DFT results

crystal	symmetry	case	lab value	theory	remark	WF [eV]
ScZrGa2Ge2	Amm2, #38	(010) surface, 3.9 Å film	-	PBEsol	-	4.04
Pt2GeSi	P21/m, #11	(010) surface, 7.4 Å film	-	PBEsol	-	4.70
argentic oxide	-	thin (101)-oriented layer, about 8 Å thick, with Se for the outermost O	-	PBE+D3(BJ)	-	5.24
WC-type niobium(III) nitride	P-6m2, #187	(11-20) surface, 4.4 Å film	NbN (phase not stated): work function = 3.92 eV	PBE	-	3.79
Zr2CS MAX phase	P63/mmc	(11-20) surface, 6.8 Å film	-	PBEsol	-	3.37
VTiTaC3	I4mm, #107	(110) surface, 4.3 Å film	-	PBE	-	3.70
platinum monosilicide	-	thin (010)-oriented layer, about 7 Å thick, with Ti for the outermost Pt	-	PBE	-	4.00
Pd2GeSi	Pmn21, #31	(100) surface, 5.2 Å film	-	rev-vdW-DF2	-	4.76
Ni3Fe	Pmmn, #59	(100) surface, 4.0 Å film	-	PBE	-	4.65
Fe5Co	Cmmm	(010) surface, 12.0 Å film	-	PBEsol	-	4.95
tungsten monophosphide	-	thin (100)-oriented layer, about 9 Å thick	-	AM05	-	4.91
marcasite-type copper diselenide	-	(100) surface, 12.4 Å film	-	PBEsol	-	5.02
VPBr	P3m1	sheet, 2 layers	-	LDA	doubtful	5.21
GeIn2Te4	R-3m	sheet, 2 layers	-	r2SCAN+rVV10	-	5.33
diantimony triselenide	-	neutral Se antisite on the Sb site (6-fold site) in a sheet, 30-atom cell	-	PBEsol	-	4.39
HfWO4	P4/mmm, #123	(101) surface, 8.7 Å film	-	PBE	-	3.84
TiNbGa2	Pmmm, #47	(110) surface, 11.4 Å film	-	PW91	-	4.53
cubic palladium diselenide	-	(110) surface, 4.4 Å film	PdSe2 (puckered pentagonal layered, Pbca): work function = 4.88 eV (film, 20 layers, Kelvin probe force microscopy)	LDA	-	5.20
B1 gadolinium(III) nitride	-	(001) surface, 14.8 Å film	-	PBEsol	-	2.85
hcp lanthanum metal	-	(0001) surface, 11.9 Å film	La (phase not stated): work function = 3.3 eV (thermionic)	rev-vdW-DF2	-	3.41
WHfSe4	Cm	sheet, 2 layers	-	r2SCAN+D3(BJ)	-	5.79
MoNiSi	F-43m	(110) surface, 5.9 Å film	-	PBE	-	4.73
iron trigallide	P42/mnm, #136	(001) surface, 13.0 Å film	-	PBEsol	-	4.55
B2 ScAg	Pm-3m	(110) surface, 14.6 Å film	-	PBE	-	3.62